DFT results

compound; space group; functional; total (electronic + ionic) dielectric constant; lab value
fergusonite yttrium niobate; C2/c; r2SCAN; 19.6; -
chalcopyrite magnesium silicon nitride; -; r2SCAN; 8.5; MgSiN2 (Pna21): static permittivity = 10 (powder)
LiAlTiO4 (lithium aluminum titanium oxide); P2_12_12_1; r2SCANh; 12.3; -
Ti7ZrHg6Ba2O24; R3; r2SCANh; 59.2; -
Sn5TlIr4TiSc4Li5; I-4; r2SCANh; 29.3; -
SrCa5O6 (strontium calcium oxide); C2/m; PBE0; 15.3; -
In2Al3As5 (indium aluminum arsenide); I-4m2; r2SCANh; 11.3; -
Li2LaAlSe4 (lithium lanthanum aluminum selenide); I-42m; r2SCAN; 16.4; -
AlZnON; Pca2_1; r2SCANh; 8.4; -
B3O2F5; P2_1/c; r2SCAN; 2.9; -
Ga4NbO8 (gallium niobium oxide); C2/m; r2SCAN, with PBEsol+U's ε∞; 13.6; -
Mg3CdTe8 (magnesium cadmium telluride); R-3; HSEsol; 13.9; -
NaBiS2; R-3m; r2SCAN; 50.0; -
LiI; I4/mmm; r2SCAN+D4; 16.0; LiI (Fm-3m): static permittivity = 16.85
SnMgAsP; I2_12_12_1; HSEsol; 10.9; -
RbAgCu2Cl4 (rubidium silver copper chloride); I222; HSEsol; 6.1; -